compound	space group	functional	result	measured
K2BeGeTe4	I-4	DFT (r2SCAN)	lattice constant a 7.755 Å; lattice constant c 9.017 Å; density 4.105 g/cm³; mean distance to the nearest neighbour 2.739 Å; shortest distance from Te to its first shell of neighbours 2.453 Å; longest distance from Te to its first shell of neighbours 2.618 Å	-
YCoC2	Amm2	DFT (r2SCAN)	lattice constant a 3.578 Å; lattice constant b 4.478 Å; lattice constant c 5.965 Å; density 5.972 g/cm³; mean distance to the nearest neighbour 1.828 Å	a = 3.54, b = 4.52, c = 6.03 Å (on the paper's own axes)